Simulation summary

| compound | space group | system | functional | remark | result | measured |
|---|---|---|---|---|---|---|
| In1 Li1 Se3 Zr1 | P21/m | - | r2SCAN0 | - | computed smallest direct gap 1.813 eV | - |
| Co1 Ge1 La1 | P4/nmm | - | r2SCAN+rVV10 | - | volume per atom 20.7 Å³/atom | volume 20.60 Å³/atom (diffraction) |
| Al2 Sc1 Si2 | P-3m1 | - | PET-MAD-S 1.6 (machine-learned potential) | - | formation enthalpy -0.33 eV/atom | - |
| Ba1 O6 Se1 Sn1 | P312 | - | AM05 | doubtful | directionally averaged hole effective mass (harmonic mean) 6.281 mₑ | - |
| ordered MgGeP0.5As1.5 | C2 | - | MACE-MPA-0+D3(BJ) (machine-learned potential) | - | volume per atom 23.8 Å³/atom | - |
| Al2 Cd4 N1 O4 P1 | Cm | - | DFT-r2SCAN | - | formation enthalpy -1.32 eV/atom | - |
| Cu2 Mg1 O4 Si1 | C2/m | - | PBE0 | - | bulk modulus 159 GPa | - |
| Cd3 Mn1 Te4 | P-43m | - | PET-OMat-S (machine-learned potential) | not the ground state | volume per atom 35.0 Å³/atom | - |
| Ga5 Hf1 | Cmmm | - | DFT-HSE06 | - | mean density of states in a window of roughly ±0.2 eV centred on EF 0.357 states/eV per atom | - |
| Zn5S2SeTe2 | Cm | -2% biaxial strain in the (001) plane | Stillinger-Weber (force field) | - | strain energy per atom 8.345 meV per atom; average in-plane stress (tensile positive) -2.857 GPa | - |
| wurtzite cadmium sulfide | P63mc | - | HISS | - | computed smallest direct gap 2.701 eV | band gap 2.42 eV (bulk) |
| Ga3 La2 Pt1 | Imm2 | - | PET-OMAD-S (machine-learned potential) | - | bulk modulus 79 GPa | - |